Simulation summary

DFT-r2SCAN predicts that AgNiO2 [#15] has a unit-cell parameter a of 12.66 angstrom, a b-axis length of 2.914 angstrom, a cell length c of 5.216 angstrom, a crystal density of 7.238 g/cc, an average nearest-neighbour interatomic distance of 1.933 angstrom and a β angle of the conventional unit cell of 108.8 degrees.

DFT-r2SCAN gives Ru substituting for Fe in FeCoNi4 [P3m1] (25% Ru) a unit-cell parameter a of 2.483 angstrom, a cell length c of 12.28 angstrom, a doped-site bond distance d_avg, averaged over the 12 nearest neighbours of 2.528 angstrom and a volume change per atom of 1.263 %.

HSE06+D3 predicts that CaOCl [#12] has a unit-cell parameter a of 6.233 angstrom, a b-axis length of 4.368 angstrom, a cell length c of 8.788 angstrom, a crystal density of 2.547 g/cc, an average nearest-neighbour interatomic distance of 2.194 angstrom and a mean shortest distance from O to any other atom of 1.475 angstrom.

r2SCAN+D3(BJ) predicts that the point defect Zr_Bi (site 2 of 2) in Bi3Se4 [#166] (1-in-12 replacement) has a unit-cell parameter a of 4.327 angstrom, a cell length c of 37.36 angstrom, a doped-site bond distance d_avg, averaged over the 6 nearest neighbours of 2.759 angstrom and a volume change per atom of -1.015 %.

DFT-r2SCAN gives Mg8MnNi15 [#166] a unit-cell parameter a of 9.613 angstrom and a cell length c of 11.68 angstrom.

DFT-PBEsol gives the point defect Nb_Fe (next to 2 Fe and 6 Si) in Fe2Si [#164] (1-in-24 replacement) a unit-cell parameter a of 3.920 angstrom, a cell length c of 4.827 angstrom, a doped-site bond distance d_avg, averaged over the 8 nearest neighbours of 2.553 angstrom and a volume change per atom of 2.980 %.

DFT-r2SCAN gives Sc3RhCu2 [P-3m1] a unit-cell parameter a of 4.565 angstrom, a cell length c of 11.20 angstrom, a crystal density of 5.997 g/cc, an average nearest-neighbour interatomic distance of 2.787 angstrom and a shortest interatomic distance of 2.780 angstrom.

DFT-HSE06 gives S substituting for I in RbSr2O6I [R-3] (1 in 4) a unit-cell parameter a of 6.245 angstrom, a cell length c of 14.29 angstrom, a doped-site bond distance d_avg, averaged over the 6 nearest neighbours of 1.666 angstrom and a volume change per atom of -3.366 %.

DFT-PBEsol gives the point defect Nb_Ti (8-fold site) in Ti6MoCo5 [#71] (1-in-12 replacement) a unit-cell parameter a of 4.202 angstrom, a b-axis length of 5.987 angstrom, a cell length c of 12.58 angstrom, a doped-site bond distance d_avg, averaged over the 8 nearest neighbours of 2.593 angstrom and a volume change per atom of 0.833 %.

DFT-r2SCAN predicts that Fe substituting for Ni (site 1 of 2) in Zr2Ni2P3 [P-1] (1 in 8) has a unit-cell parameter a of 3.638 angstrom, a b-axis length of 6.981 angstrom, a cell length c of 8.832 angstrom, a doped-site bond distance d_avg, averaged over the 4 nearest neighbours of 2.176 angstrom and a volume change per atom of -0.104 %.

In the lab, AgAlO2 (R-3m) shows a = 2.89, c = 18.27 Å (3-layer polytype, powder). DFT-r2SCAN predicts that delafossite AgAlO2 [R-3m] has a unit-cell parameter a of 2.880 angstrom and a cell length c of 18.39 angstrom.

DFT-r2SCAN gives Ta2WN3 [#143] a unit-cell parameter a of 5.168 angstrom and a cell length c of 2.903 angstrom.